Simulation summary

Calculations on BaSrHfTiO6 in F-43m (-2.4% biaxial strain in the (001) plane, other dimensions held) with RPBE yield a calculated band gap E_g of 2.59 eV.
With PBE, we obtain for monoclinic ordered Ga0.75Al0.25P0.75As0.25 in Cm, monoclinic (+3% biaxial strain in the (010) plane) a calculated band gap E_g of 0.79 eV.
With PBE+D3(BJ), we obtain for hexagonal LiBaP in P-62m, hexagonal a calculated band gap E_g of 0.72 eV.
With PBEsol, we obtain for monoclinic YSc2GaN4 in C2/m, monoclinic (-3.6% uniaxial strain along [001], other dimensions held) (remark: doubtful: the gap is so narrow that the bands may be crossed or inverted) a calculated band gap E_g of 0.11 eV.
Calculations on tetragonal Ba2SbF in P4/mmm, tetragonal with HSE06 (remark: doubtful: the step to a band edge, which was taken from another method's bands, may not hold here) yield a calculated band gap E_g of 0.00 eV.
Calculations on tetragonal RuCoPtSi6 in I4mm, tetragonal with PBE yield a calculated band gap E_g of 0.00 eV.
Calculations on WMoO6 in P4mm (at 3 GPa) with r²SCAN yield a calculated band gap E_g of 0.36 eV.
Calculations on Ga4Al2P3As3 in P3m1 (-1% uniaxial strain along [11-20]) with r²SCAN+D3(BJ) yield a calculated band gap E_g of 1.23 eV.
Calculations on monoclinic TaVO5 in P2_1/m, monoclinic (-2% uniaxial strain along [100]) with HSEsol yield a calculated band gap E_g of 2.87 eV.
Calculations on tetragonal SrAl2ZrO6 in I-42m, tetragonal with HSE06@PBE yield a calculated band gap E_g of 4.69 eV.
Calculations on orthorhombic ordered Ga0.4Al0.6Sb in Imm2, orthorhombic (-1.5% biaxial strain in the (100) plane) with LDA yield a calculated band gap E_g of 0.63 eV.
With GW (G₀W₀@PBE), we obtain for rhombohedral gallium(II) sulfide (GaS) in R-3m, rhombohedral (-3% uniaxial strain along [1-100]) a calculated band gap E_g of 2.31 eV. Measurements on GaS (3-layer polytype, R-3m) find a band gap of 2.55 eV (film, room-temperature photoluminescence).
Calculations on a 2D form of Al6Se5S (+1% biaxial strain in its plane) with LAK yield a calculated band gap E_g of 2.67 eV.
Calculations on TaNi3 in I4/mmm (on the lattice of TaPd3) with PW91 yield a calculated band gap E_g of 0.00 eV.
With r²SCAN+SOC, we obtain for baddeleyite-type titanium dioxide a calculated band gap E_g of 2.65 eV. Measurements on TiO2 (phase not stated) find a band gap of 3.2 eV.
With rev-vdW-DF2, we obtain for hexagonal ordered W0.5Mo0.5Se2 in P-6m2, hexagonal a calculated band gap E_g of 0.85 eV. As measured, W0.5Mo0.5Se2 (monolayer, P63/mmc) has an optical gap of 1.57 eV (monolayer, 300 K, photoluminescence).
Calculations on Sr2SnZrO6 in P4/mmm with LDA yield a calculated band gap E_g of 2.58 eV.
Calculations on SrCaSn2O6 in Fm-3m (at 2.5 GPa) with HSE06@PBE yield a calculated band gap E_g of 3.52 eV.
With PBE, we obtain for tetragonal Ba2TiSnO6 in P4mm, tetragonal (+1% biaxial strain in the (001) plane) a calculated band gap E_g of 2.04 eV.
Calculations on monoclinic lithium niobate (LiNbO3) in C2/m, monoclinic (+1% uniaxial strain along [010], other dimensions held) with PBE0@PBE yield a calculated band gap E_g of 6.33 eV. When unstrained LiNbO3 (R3c) is measured, the optical gap is 3.8 eV (single crystal, approximate, absorption edge at 330 nm).
With PW91, we obtain for wurtzite SiGe in P63mc (+2% uniaxial strain along [1-100], other dimensions held) (remark: doubtful: the gap is so narrow that the bands may be crossed or inverted) a calculated band gap E_g of 0.13 eV. Experiment gives Si0.5Ge0.5 (alloy, amorphous) an optical gap of 1.43 eV (film, hydrogenated a-Si,Ge:H, about 50 at.% Ge, magnetron sputtered, Tauc plot).
With rev-vdW-DF2, we obtain for monoclinic ordered In0.25Ga0.75Se in Cm, monoclinic (+1.6% biaxial strain in the (100) plane) (remark: doubtful: the gap is so narrow that the bands may be crossed or inverted) a calculated band gap E_g of 0.09 eV.
With r²SCAN, we obtain for rhombohedral ordered Mg0.75Zn0.25O in R-3m, rhombohedral (-3% biaxial strain in the (0001) plane, other dimensions held) a calculated band gap E_g of 4.19 eV.
Calculations on TiSiCSn in R3m with r²SCAN+rVV10 yield a calculated band gap E_g of 0.00 eV.